Simulation summary

r2SCAN+D3(BJ) run on monoclinic MoReS₄ [C2/m], +1% [001] uniaxial strain finished: calculated E_g = 0.0 eV
DFT (PBE) run on monoclinic Ag₃CuIn₂Sn₂ [Pm], biaxial ε_∥ = +0.8%, (100) plane finished: a-axis length = 5.705 Å, unit-cell parameter b = 4.440 Å, unit-cell edge length c = 6.803 Å, density ρ = 8.233 g/cm³, mean nearest-neighbour distance = 2.811 Å, minimum distance from Sn to its nearest neighbors = 2.769 Å
LAK run on orthorhombic PdAu [Imma] (remark: doubtful: it includes the strain energy of another functional's geometry) finished: relative energy vs. R-3m ordering = -9.802 meV/atom
PBE0@PBE run on high quartz (SiO₂), biaxial ε_∥ = -0.5%, (0001) plane finished: calculated E_g = 8.2 eV [experiment: unstrained SiO2 (amorphous, fused silica): band gap 9.0 eV (298 K)]
DFT (PBEsol) run on c-Na₃PS₄, +4.5% strain along the [111] axis, no transverse cell relaxation finished: wavenumber of the lowest-lying optical phonon at the Brillouin zone centre (negative if imaginary) = 55.65 cm-1, average ε_∞ = 4.240, static refractive index n(0) averaged over directions = 2.059, signed birefringence (n_ε − n_ω) = -0.012
RPBE run on rock-salt PbSe [Fm-3m], biaxial ε_∥ = +2%, (111) plane finished: strain-induced change in total energy = 4.948 meV/atom, mean in-plane stress σ_∥ (positive = tensile) = 1.262 GPa
DFT (PBE) run on CsCl-type PdAl (remark: doubtful: the cell isn't fully relaxed) finished: mean atomic volume = 15 Å^3/atom
revPBE run on hexagonal Sc₂O₂S [P6₃/mmc] finished: direction-averaged hole mass m_h (harmonic mean) = 0.919 m₀
HSE06@PBE run on tetragonal Ba₂S₃ [I4₁md] finished: calculated E_g = 2.5 eV
DFT (PBEsol) run on monoclinic Sn₂SiC [Cm] finished: mean atomic volume = 20 Å^3/atom
rigid-ion Morse (force field) run on rhombohedral BaAl₂ZrO₆ [R32] (remark: without LO-TO splitting) finished: top zone-centre optical mode = 866 cm-1
DFT (r2SCAN) run on TiAl [I41/amd] finished: calculated E_g = 0.0 eV [experiment: TiAl (P4/mmm): band gap 0 eV (metallic, no gap)]
PET-OMAD-S (machine-learned potential) run on tetragonal AlCu [P4/mmm] (remark: doubtful: it relaxed to a cell whose proportions differ from the given one's by over 8%; without LO-TO splitting) finished: top zone-centre optical mode = 263 cm-1
DFT (PBEsol) run on half-Heusler VNiSb finished: a-axis length = 5.816 Å, density ρ = 7.811 g/cm³, mean nearest-neighbour distance = 2.519 Å [experiment: a = 5.78 Å (half-Heusler)]
DFT (PBE) run on tetragonal Cr₂Tl [I4/mmm], +1.5% [001] uniaxial strain finished: wavenumber of the lowest-lying optical phonon at the Brillouin zone centre (negative if imaginary) = 108.3 cm-1
HSE06@PBE run on FeSi-type OsSi [P213] finished: calculated E_g = 1.1 eV [experiment: band gap 0.34 eV (cubic FeSi type, 300 K)]